First-principles data

According to PBEsol, ZnS (zinc sulfide) [P6_3/mmc, #194] has a computed lowest direct band-gap energy E_dir of 1.751 eV. Experimentally, ZnS (sphalerite, F-43m) has a band gap of 3.6 eV (at Γ). According to HSEsol, AuCuGa2O4 [P-6m2] (at 9 GPa) has a computed lowest direct band-gap energy E_dir of 2.623 eV. According to TPSS, GaAl5P6 [P3m1, #156] has a computed lowest direct band-gap energy E_dir of 2.141 eV. According to PBE0@PBE, Pb4Nb2O9 [P-3m1, #164] has a computed lowest direct band-gap energy E_dir of 4.512 eV. At the HSE06@PBE level, GaAlO3 [Cm, #8] ((100)-plane biaxial strain: +2%) shows a computed lowest direct band-gap energy E_dir of 4.708 eV. Experiment gives GaAlO3 (alloy, R-3c) a band gap of 6.45 eV (film, XPS energy-loss onset). According to HSE06@PBE, BiBr3 (bismuth bromide) [P6_322, #182] has a computed lowest direct band-gap energy E_dir of 2.945 eV. At the PBE level, rutile germanium dioxide (3 GPa) shows a computed lowest direct band-gap energy E_dir of 1.522 eV. As measured, GeO2 (rutile, P42/mnm) at ambient pressure has a band gap of 4.68 eV (10 K, optical absorption). According to PBEsol, MgZn5O6 [P-3m1, #164] (ε_[11-20] = -2%, uniaxial) has a computed lowest direct band-gap energy E_dir of 1.013 eV. According to PBE, Al2PAs [P3m1, #156] has a computed lowest direct band-gap energy E_dir of 1.849 eV. According to HSE06@PBE, a 2D sheet of As2Se3 (arsenic triselenide) (at the lattice parameters of Sb2Se3) has a computed lowest direct band-gap energy E_dir of 0.930 eV. According to AM05, AgLi3H8N4 [I-4, #82] has a computed lowest direct band-gap energy E_dir of 2.078 eV. At the LDA level, Hf3ZrO8 [Pm-3m, #221] shows a computed lowest direct band-gap energy E_dir of 3.259 eV. At the rSCAN level, SiGe5N8 [Pm, #6] (ε_[010] = -1.5%, uniaxial) shows a computed lowest direct band-gap energy E_dir of 3.111 eV. At the r²SCAN level, MgCdSSe [Pmm2, #25] ((001)-plane biaxial strain: -2%) shows a computed lowest direct band-gap energy E_dir of 2.196 eV. At the r²SCAN level, R8 silicon [R-3, #148] (ε_[0001] = -0.5%, uniaxial) (remark: doubtful: the gap is so narrow that the bands may be crossed or inverted) shows a computed lowest direct band-gap energy E_dir of 0.969 eV. Experiment gives unstrained Si (Fd-3m) a smallest direct gap of 3.4 eV (298 K, at Γ). At the r²SCAN level, wurtzite beryllium telluride shows a computed lowest direct band-gap energy E_dir of 3.268 eV. When BeTe (F-43m) is measured, the smallest direct gap is 4.2 eV. According to GLLB-SC, LiCuIn2Te4 [I-4, #82] (+3% biaxial strain in (001), no Poisson relaxation) has a computed lowest direct band-gap energy E_dir of 1.241 eV. According to HSE06@PBE, MgZnO2 [P-4m2] (-0.8% biaxial strain in the (110) plane) has a computed lowest direct band-gap energy E_dir of 3.596 eV. In experiments on MgZnO2 (alloy, P63mc), the band gap is 4.5 eV (film). At the PBEsol0 level, Ge3Si5 [Amm2, #38] (+4.5% biaxial strain in (001), no Poisson relaxation) shows a computed lowest direct band-gap energy E_dir of 1.467 eV. At the r²SCAN level, tetragonal barium titanate [P4mm, #99] shows a computed lowest direct band-gap energy E_dir of 2.703 eV. Experiment gives it a smallest direct gap of 3.13 eV (tetragonal, single crystal, 298 K, from k^2 extrapolation, optical absorption edge). At the HSEsol level, a 2D sheet of Sc2Se2Te (remark: doubtful) shows a computed lowest direct band-gap energy E_dir of 2.309 eV. According to HSE06@PBE, InAl3O6 [R3] (+2.4% biaxial strain in the (0001) plane, other dimensions held) has a computed lowest direct band-gap energy E_dir of 5.054 eV. According to PBE, α-GeTe [R3m] has a computed lowest direct band-gap energy E_dir of 0.753 eV. At the PBE0@PBE level, Ga2BiBr [R3m, #160] shows a computed lowest direct band-gap energy E_dir of 1.592 eV. At the HSE06 level, Hf2ZrSiO8 [I-4m2] shows a computed lowest direct band-gap energy E_dir of 5.987 eV. According to PBEsol, Hf2SnSiO8 [I-4m2, #119] ((001)-plane biaxial strain: -1%) has a computed lowest direct band-gap energy E_dir of 3.525 eV. At the WC level, Pb2HfTiS6 [Pmm2] shows a computed lowest direct band-gap energy E_dir of 1.051 eV. At the RPBE level, Cs2HgO2 [I4/mmm, #139] ((001)-plane biaxial strain: +1%) shows a computed lowest direct band-gap energy E_dir of 2.260 eV. At the mBJ level, HfZrGeSiO8 [I-4, #82] shows a computed lowest direct band-gap energy E_dir of 5.746 eV. At the r2SCAN0 level, ZrPtS2Se2 [Pm, #6] shows a computed lowest direct band-gap energy E_dir of 2.205 eV. According to HSE06, CaMg2Bi2 [P-3m1, #164] has a computed lowest direct band-gap energy E_dir of 1.088 eV. According to HSE03, Mg4CdO5 [Immm, #71] has a computed lowest direct band-gap energy E_dir of 4.450 eV.